DFT-r2SCAN run on LaCrO3 (space group R-3c), Pb substituting for La, 1 in 8 (remark: doubtful) finished: net μ_spin per cell = 0.000 μ_B, largest atomic spin magnetic moment = 2.667 μ_B
TM run on Sc3AsTe(010) surface (space group P21/m, monoclinic), 7.9 Å thick film finished: mean density of states in a window of roughly ±0.2 eV centred on E_F = 0.999 states/eV per atom
BEEF-vdW run on NiCu3(001) surface (space group Pmmn, orthorhombic), 8.6 Å thick film (remark: doubtful: it includes the strain energy of another functional's geometry) finished: surface energy γ = 1.44 J/m^2
DFT (LDA) run on Zn6S2Se3Te (space group P-4m2, tetragonal), neutral vacant zinc site (Va_Zn) (site 3 of 3), 24-atom cell, μ_i = μ_i(pure element) (remark: doubtful: it includes the strain energy of another functional's geometry) finished: defect formation enthalpy ΔH_f = 3.63 eV
DFT-r2SCAN run on ordered BaSe0.75Te0.25 (space group Pmmm, orthorhombic) finished: elastic-constant Debye temperature T_D = 204.2 K
DFT-PBEsol run on MgBeCd4Zn2Te8 (space group Cm, monoclinic) finished: hole conductivity effective mass (directional harmonic mean) = 0.242 m_e, enthalpy of mixing ΔH_mix from the P3m1 end members MgCd2ZnTe4 and BeCd2ZnTe4 = -4.504 meV atom⁻¹
DFT-HSE06 run on ordered Hf0.375Zr0.625N (space group R-3m, rhombohedral), bismuth-for-zirconium substitution (Bi_Zr) (site 3 of 3), 1/10 substitution finished: mean density of states in a window of roughly ±0.4 eV centred on E_F = 0.266 states/eV per atom
DFT-r2SCAN run on Ti3Ta2Ru4Co (space group P4mm) finished: mean density of states in a window of roughly ±0.4 eV centred on E_F = 0.857 states/eV per atom
DFT-PBEsol run on BaSr2RhO5 (space group Immm), (010) surface, 5.9 Å film finished: surface energy γ = 1.30 J/m^2
DFT-PBEsol run on L12 Fe3Ge, silicon-for-germanium substitution (Si_Ge), 12.5% Si doping finished: cell length a = 3.590 angstrom, average nearest-neighbor distance at the 12-coordinate dopant site = 2.518 angstrom, volumetric strain based on volume per atom = -0.598 %
DFT-PBEsol run on rock-salt SrS (space group Fm-3m, cubic), neutral vacant strontium site (Va_Sr), supercell size: 32 atoms (remark: doubtful: the moment doesn't fit the electron count, so bands are partly filled on this k-mesh) finished: net μ_spin per cell = 1.768 μ_B, largest atomic spin magnetic moment = 0.184 μ_B
DFT-r2SCAN run on Mg3Zn4O7 (space group C2, monoclinic), chlorine-for-oxygen substitution (Cl_O) (site 3 of 4), 1/14 substitution finished: cell length a = 10.33 angstrom, b-axis length = 4.644 angstrom, lattice parameter c = 7.351 angstrom, average nearest-neighbor distance at the 4-coordinate dopant site = 2.423 angstrom, volumetric strain based on volume per atom = 5.593 %
WC run on Cs3OsO4 (space group I4/mmm, tetragonal), neutral vacant cesium site (Va_Cs) (8-fold site), 32-atom cell, μ_i = μ_i(pure element) (remark: doubtful: it includes the strain energy of another functional's geometry) finished: defect formation enthalpy ΔH_f = 2.26 eV
mBEEF run on Ca4ZrPd5 (space group P4/mmm), (101) surface, 10.1 Å film finished: work function φ = 3.45 eV
DFT-r2SCAN run on Ba4CuPt7 (space group Cmm2), close pair finished: minimum Cu–Cu separation = 2.839 angstrom
MS-B86bl run on ordered MoS1.75Te0.25 (space group Cm, monoclinic), neutral vacant sulfur site (Va_S) (site 4 of 7), 24-atom cell, μ_i = μ_i(pure element) (remark: doubtful: it includes the strain energy of another functional's geometry) finished: defect formation enthalpy ΔH_f = 2.56 eV
DFT-r2SCAN run on Ta2WMoC4 (space group P3m1), (11-20) surface, 4.4 Å film finished: mean density of states in a window of roughly ±0.2 eV centred on E_F = 0.513 states/eV per atom
DFT-r2SCAN run on In2GaP2Sb (space group I-4m2), (100) surface, 10.5 Å film finished: mean nearest-neighbor separation = 2.507 angstrom, slab thickness between the outermost nuclei = 9.497 angstrom, shortest interatomic distance d_min = 2.337 angstrom
DFT-PBEsol run on MnFeCo6Ga4 (space group I4/mmm, tetragonal) finished: total magnetic moment per atom = 0.79 μ_B/atom
r2SCAN+rVV10 run on TiMoSTe3 (space group P3m1), V substituting for Ti, 1 in 4 finished: cell length a = 3.522 angstrom, lattice parameter c = 13.64 angstrom, average nearest-neighbor distance at the 3-coordinate dopant site = 2.445 angstrom, volumetric strain based on volume per atom = -1.060 %
DFT-HSE06 run on CaY4Pt5(101) surface (space group P4/mmm, tetragonal), 6.8 Å thick film finished: mean density of states in a window of roughly ±0.2 eV centred on E_F = 0.378 states/eV per atom
DFT-r2SCAN run on GdCo9Si2 (space group I41/amd), Pd substituting for Co (12-fold site), 1 in 18 finished: mean density of states in a window of roughly ±0.4 eV centred on E_F = 0.949 states/eV per atom, spin polarization around the Fermi energy = -54.15 %, net μ_spin per cell = 34.85 μ_B, largest atomic spin magnetic moment = 6.660 μ_B
DFT-HSE06 run on perovskite YTiO3 (space group Pnma), Cl substituting for O (5-fold site), 1 in 24 finished: calculated max. energy gap near E_F = 0.589 eV, calculated HOMO-LUMO gap = 0.589 eV, net μ_spin per cell = 9 μ_B, largest atomic spin magnetic moment = 1.280 μ_B [measured: undoped YTiO3 (Pnma): band gap = 0.6 eV (single crystal, 4 K, absorption onset)]
DFT-PBEsol run on Ca6ZnAl(100) surface (space group I4/mmm, tetragonal), 13.2 Å thick film (remark: doubtful) finished: mean density of states in a window of roughly ±0.2 eV centred on E_F = 0.982 states/eV per atom
rev-vdW-DF2 run on AgAuPdSn(110) surface (space group F-43m, cubic), 18.4 Å thick film (remark: doubtful: it includes the strain energy of another functional's geometry) finished: surface energy γ = 0.87 J/m^2
mBEEF run on In2Te (space group C2/m, monoclinic) (remark: doubtful: it includes the strain energy of another functional's geometry) finished: formation enthalpy = -0.13 eV/atom [measured: In2Te (orthorhombic, Pnnm): formation enthalpy = -79.9 kJ/mol (298 K)]
DFT-PBEsol run on AuInTe2(100) surface (space group P21, monoclinic), 6.8 Å thick film finished: ionization potential (IP) = 5.40 eV
MACE-MPA-0 (machine-learned potential) run on ordered PtS0.25Se1.75 (space group P3m1, trigonal), neutral interstitial hydrogen (H_i), 36-atom cell, μ_i = μ_i(pure element) (remark: doubtful: it includes the strain energy of another functional's geometry) finished: defect formation enthalpy ΔH_f = 0.55 eV
DFT-r2SCAN run on Nb2VCN2 (space group P3m1, trigonal), neutral vacant vanadium site (Va_V) (next to 6 N), supercell size: 48 atoms finished: average outward relaxation of the first-neighbor shell around the defect = 0.103 angstrom, maximum displacement of a host atom from its unrelaxed position = 0.107 angstrom
DFT-r2SCAN run on Cu5Zn6 (space group Immm), (010) surface, 9.4 Å film finished: mean nearest-neighbor separation = 2.467 angstrom, slab thickness between the outermost nuclei = 8.695 angstrom, shortest interatomic distance d_min = 2.425 angstrom
TASK run on CrN (space group I4/mmm, tetragonal), hydrogen-for-nitrogen substitution (H_N), 1/16 substitution finished: mean density of states in a window of roughly ±0.4 eV centred on E_F = 0.165 states/eV per atom, net μ_spin per cell = 0.001 μ_B, largest atomic spin magnetic moment = 2.962 μ_B
SG4 run on Ba2Ir3O8 (space group C2/m), (110) surface, 11.1 Å film (remark: doubtful: it includes the strain energy of another functional's geometry) finished: surface energy γ = 0.77 J/m^2